[PBE] K2NiSb2 (Cmcm): ΔEf = -0.3 eV/atom
[PBE] gittinsite (CaZrSi2O7): magnetic moment per atom = 0.0 μB/atom
[r2SCAN+rVV10] Li2MgC (Fm-3m): magnetic moment per atom = 0.0 μB/atom
[r2SCAN] NaFe2Pt3 (P6/mmm): magnetic moment per atom = 1.2 μB/atom
[PBE] La2Ni5C3 (P4/mbm): magnetic moment per atom = 0.0 μB/atom
[r2SCAN] TiAlSi (Cmcm): mass per unit volume = 3.83 g/cm³, E_hull (compound itself excluded from the hull) = 55 meV atom⁻¹, cohesive energy of the solid = 4.82 eV/atom, electronic density of states at the Fermi level N(EF) = 0.37 per eV per atom
[r2SCAN+rVV10] CsNaZrO3 (Cmcm): shear modulus = 24 GPa, Young's modulus (Y) = 63 GPa
[r2SCAN+rVV10] Al3PS3 (Pc): mean atomic volume = 21 Å³ per atom
[r2SCAN] KBaFeH7 (P-42_1m): computed band gap = 1.8 eV
[HSE06] ZnSeO3 (Pnma): mean atomic volume = 12 Å³ per atom [expt.: ZnSeO3 (Pbca): volume = 13.40 Å³/atom (diffraction)]
[r2SCAN] NaBH4 (F-43m): mean atomic volume = 10 Å³ per atom
[PBE] Na2BeCl4 (Cmcm): ΔEf = -1.7 eV/atom [expt.: Na2BeCl4 (phase not stated): formation enthalpy = -1324.2 kJ/mol (298 K)]
[r2SCAN] USbAs (P4/nmm): bulk modulus B = 78 GPa
[r2SCAN] GdAl3 (R-3m): shear modulus = 55.1 GPa, Young's modulus (Y) = 132 GPa
[PBE] BaZr(BO3)2 (R-3c): magnetic moment per atom = 0.0 μB/atom
[PBE] rock-salt ScSe (Fm-3m): ΔEf = -1.6 eV/atom